| Crystal | Space group | System | Method | Remark | Result | experiment |
|---|---|---|---|---|---|---|
| Mg6As2BiSb | C2, #5 | neutral missing As atom (site 1 of 2), relative to the pure elements, supercell of 30 atoms | PBEsol | doubtful: it includes the strain energy of another functional's geometry | ΔEf 2.56 eV | - |
| Ta3S4 | C2/m, #12 | - | r²SCAN | doubtful: it includes the strain energy of another functional's geometry | heat of formation -1.10 eV/atom | - |
| Pt5Pd2NiSi8 | Pm | - | MACE-MPA-0 (machine-learned potential) | - | heat of formation -0.63 eV/atom | - |
| Sr2MgWO6 | I4/m | - | HSE06@PBE | - | calculated lowest direct band-gap energy E_dir 4.824 eV | optical gap = 3.6 eV (at room temperature, from the onset of optical absorption) |
| GeBi2Se4 | R3m, #160 | freestanding sheet, 2 ML | r²SCAN | doubtful: the k-mesh, or the interpolation on it, may be too coarse | work function φ 4.59 eV | - |
| HfNbCN | R3m, #160 | (11-20) surface, 8.0 Å slab | PBE | - | mean nearest-neighbour distance 2.125 angstrom; height difference between the highest and lowest nuclei in the film 6.389 angstrom; min. internuclear distance 2.062 angstrom | - |
| ordered BaTe0.5S2.5 | Cmm2, #35 | - | PBE | - | volume per atom 26.8 A^3/atom | - |
| Ag | Fm-3m, #225 | substitutional Cu dopant, substituted fraction x = 1/27 | r²SCAN | - | cell length a 4.091 angstrom; average distance from the dopant site to its 12 nearest neighbors 2.857 angstrom; change in cell volume per atom -1.124 % | - |